Calculated properties

Ba2LaRuO6 (space group P-1) by r²SCAN (remark: not the ground state) → volume 16 Å³/atom [expt.: volume = 15.59 Å³/atom (diffraction)]
zinc iridium fluoride (ZnIrF₆) (space group R-3) by MACE-MPA-0 (machine-learned potential) → volume 14 Å³/atom
intermetallic Ti₃AlCo₄ (space group Im-3m) by EAM (force field) → volume 14 Å³/atom
intermetallic NbCo₃Al₂ (space group P4/mmm), external pressure of 10 GPa by PBEsol → volume 12 Å³/atom
LaRhBN (space group P4/nmm) by PBEsol → volume 14 Å³/atom
B₂Al₃P₃Sb₂ (space group R3m) by r²SCAN → volume 20 Å³/atom
N (space group P63/mmc), +4.5% uniaxial strain along [11-20] by PET-OMAD-S+D3(BJ) (machine-learned potential) (remark: doubtful: it relaxed to a cell whose proportions differ from the given one's by over 8%) → volume 26 Å³/atom
intermetallic Zr₈Co₂NiPd (space group P422) by PET-OMat-S (machine-learned potential) → volume 19 Å³/atom